DFT results

crystal & space group & system & theory & remark & result & experimental value \\
\hline
monoclinic In4SSe & C2/m & biaxial ε_∥ = +2%, (001) plane & DFT-r2SCAN & - & lattice parameter a 13.36 Å; b-axis length 4.165 Å; lattice constant c 6.979 Å; crystal density 5.861 g/cc; average nearest-neighbor distance ⟨d_NN⟩ 2.872 Å; shortest Se–neighbor distance in the first coordination shell 2.932 Å & - \\
tetragonal BInN2 & P-4m2 & biaxial ε_∥ = +1.5%, (110) plane & DFT-r2SCAN & - & lattice parameter a 2.934 Å; lattice constant c 4.730 Å; crystal density 6.270 g/cc; average nearest-neighbor distance ⟨d_NN⟩ 1.793 Å; shortest In–neighbor distance in the first coordination shell 2.129 Å; longest In–neighbour distance in the first coordination sphere 2.129 Å & - \\
Ba2SrH3O3Br3 & R3 & - & DFT-r2SCAN & - & lattice parameter a 7.574 Å; lattice constant c 15.38 Å; crystal density 4.258 g/cc; average nearest-neighbor distance ⟨d_NN⟩ 1.831 Å; shortest O–neighbor distance in the first coordination shell 0.967 Å; longest O–neighbour distance in the first coordination sphere 0.967 Å & - \\
rhombohedral calcium thioaluminate & R-3m & - & HSE06+D3 & - & lattice parameter a 3.770 Å; lattice constant c 38.14 Å; crystal density 2.359 g/cc; average nearest-neighbor distance ⟨d_NN⟩ 2.287 Å; shortest S–neighbor distance in the first coordination shell 2.145 Å; longest S–neighbour distance in the first coordination sphere 2.357 Å & - \\
indium vanadate-V & - & - & DFT-r2SCAN & - & lattice parameter a 4.738 Å; b-axis length 5.631 Å; lattice constant c 4.942 Å; crystal density 5.792 g/cc; average nearest-neighbor distance ⟨d_NN⟩ 1.832 Å; conventional unit cell angle β 92.15 degrees & InVO4 (phase not stated): density = 4.61 g/cm³ (crystalline phase) \\
BiS2 & C2/m & - & r2SCAN+D3(BJ) & - & lattice parameter a 15.82 Å; b-axis length 4.018 Å; lattice constant c 11.41 Å; crystal density 6.304 g/cc; average nearest-neighbor distance ⟨d_NN⟩ 2.434 Å; conventional unit cell angle β 127.5 degrees & - \\
orthorhombic bismuth metasilicate & Cmc21 & - & DFT-r2SCAN & - & lattice parameter a 15.24 Å; b-axis length 5.490 Å; lattice constant c 5.340 Å; crystal density 7.822 g/cc; average nearest-neighbor distance ⟨d_NN⟩ 1.892 Å; shortest Bi–neighbor distance in the first coordination shell 2.164 Å & a = 15.19, c = 5.314 Å (on the paper's own axes) \\
ScBiSb2Te6 & R3m & - & r2SCAN+rVV10 & - & lattice parameter a 4.267 Å; lattice constant c 62.10 Å; crystal density 6.424 g/cc; average nearest-neighbor distance ⟨d_NN⟩ 2.994 Å & - \\
tetragonal InNSr & P4/nmm & - & DFT-r2SCAN & - & lattice parameter a 3.878 Å; lattice constant c 8.309 Å; crystal density 5.752 g/cc; average nearest-neighbor distance ⟨d_NN⟩ 2.229 Å; average distance between Sr and its 5 nearest neighbours 2.708 Å & - \\
trigonal In3Pd2 & P-3m1 & uniaxial strain ∥ [0001]: -2.4% & DFT-r2SCAN & doubtful: the k-mesh, or the interpolation on it, may be too coarse & lattice parameter a 4.590 Å; lattice constant c 5.440 Å; shortest In–neighbor distance in the first coordination shell 2.702 Å & unstrained In3Pd2 (D5_13, P-3m1): a = 4.535, c = 5.512 Å \\
rhombohedral ClFILa & R3m & - & rVV10 & - & lattice parameter a 4.264 Å; lattice constant c 21.14 Å; crystal density 4.793 g/cc; average nearest-neighbor distance ⟨d_NN⟩ 2.823 Å & - \\
orthorhombic IrNiPt2Ta2Zn2 & C222 & - & DFT-r2SCAN & - & lattice parameter a 5.624 Å; b-axis length 7.391 Å; lattice constant c 5.629 Å; crystal density 16.09 g/cc; average nearest-neighbor distance ⟨d_NN⟩ 2.698 Å; shortest Pt–neighbor distance in the first coordination shell 2.688 Å & - \\
Ag3SbS2Te2 & C2 & - & DFT-r2SCAN & - & lattice parameter a 13.39 Å; b-axis length 6.069 Å; lattice constant c 6.151 Å; crystal density 5.634 g/cc; average nearest-neighbor distance ⟨d_NN⟩ 2.552 Å; conventional unit cell angle β 115.6 degrees & - \\
Ag3In2 & P-3m1 & - & DFT-r2SCAN & - & lattice parameter a 4.626 Å; lattice constant c 5.687 Å; crystal density 8.717 g/cc; average nearest-neighbor distance ⟨d_NN⟩ 2.818 Å & - \\
rhombohedral Ca2GaO6Pt & R-3 & at 12 GPa & DFT-r2SCAN & - & lattice parameter a 5.404 Å; lattice constant c 12.60 Å; crystal density 6.891 g/cc; average nearest-neighbor distance ⟨d_NN⟩ 1.988 Å; shortest Ga–neighbor distance in the first coordination shell 1.921 Å; longest Ga–neighbour distance in the first coordination sphere 1.921 Å & - \\
orthorhombic cobalt digermanide & Cmce & biaxial ε_∥ = -1.5%, (100) plane & DFT-r2SCAN & - & lattice parameter a 10.91 Å; b-axis length 5.519 Å; lattice constant c 5.522 Å; crystal density 8.159 g/cc; average nearest-neighbor distance ⟨d_NN⟩ 2.431 Å; shortest Co–neighbor distance in the first coordination shell 2.428 Å & unstrained CoGe2 (face-centered orthorhombic): density = 7.5 g/cm³ \\
CdIn2SiO6 & R3 & - & DFT-HSE06 & - & lattice parameter a 5.295 Å; lattice constant c 14.10 Å; crystal density 6.783 g/cc; average nearest-neighbor distance ⟨d_NN⟩ 1.910 Å; average distance between In and its 6 nearest neighbours 2.179 Å & - \\
zinc-blende ZnS & F-43m & biaxial ε_∥ = -3%, (111) plane & DFT-r2SCAN & - & lattice parameter a 5.315 Å; crystal density 4.317 g/cc; average nearest-neighbor distance ⟨d_NN⟩ 2.297 Å; shortest S–neighbor distance in the first coordination shell 2.297 Å; longest S–neighbour distance in the first coordination sphere 2.318 Å; strain perpendicular to the (111) plane 1.942 % & unstrained ZnS (sphalerite, F-43m): density = 4 g/cm³ (298 K); unstrained ZnS (β, F-43m): a = 5.42 Å \\
trigonal AcF2I & P-3m1 & uniaxial strain ∥ [1-100]: -2.4% & r2SCAN+D3(BJ) & - & lattice parameter a 4.286 Å; lattice constant c 11.83 Å; crystal density 6.799 g/cc; average nearest-neighbor distance ⟨d_NN⟩ 2.719 Å; shortest I–neighbor distance in the first coordination shell 3.398 Å; longest I–neighbour distance in the first coordination sphere 3.598 Å & - \\
double perovskite Ba2ScNbO6 & Fm-3m & - & DFT-r2SCAN & - & lattice parameter a 8.238 Å; crystal density 6.042 g/cc; average nearest-neighbor distance ⟨d_NN⟩ 2.195 Å; average distance between Ba and its 12 nearest neighbours 2.913 Å & a = 8.234 Å (X-ray powder diffraction) \\
monoclinic AsBa4BrClRh & P2/m & uniaxial strain ∥ [010]: +1% & DFT-r2SCAN & - & lattice parameter a 7.992 Å; b-axis length 4.684 Å; lattice constant c 8.174 Å; crystal density 4.842 g/cc; average nearest-neighbor distance ⟨d_NN⟩ 3.192 Å; shortest Rh–neighbor distance in the first coordination shell 3.052 Å & - \\
tetragonal AsB2Sb & P-4m2 & - & DFT-r2SCAN & - & lattice parameter a 3.549 Å; lattice constant c 5.044 Å; crystal density 5.706 g/cc; average nearest-neighbor distance ⟨d_NN⟩ 2.149 Å & - \\
tetragonal MgNa2Se4Sn & I-4 & at 1.5 GPa & DFT-r2SCAN & - & lattice parameter a 6.916 Å; lattice constant c 9.089 Å; crystal density 3.857 g/cc; average nearest-neighbor distance ⟨d_NN⟩ 2.615 Å; shortest Sn–neighbor distance in the first coordination shell 2.523 Å; longest Sn–neighbour distance in the first coordination sphere 2.523 Å & - \\
Ti2MoPt & P4/mmm & - & DFT-r2SCAN & - & lattice parameter a 3.173 Å; lattice constant c 6.195 Å; crystal density 10.30 g/cc; average nearest-neighbor distance ⟨d_NN⟩ 2.712 Å; average distance between Ti and its 14 nearest neighbours 2.907 Å & - \\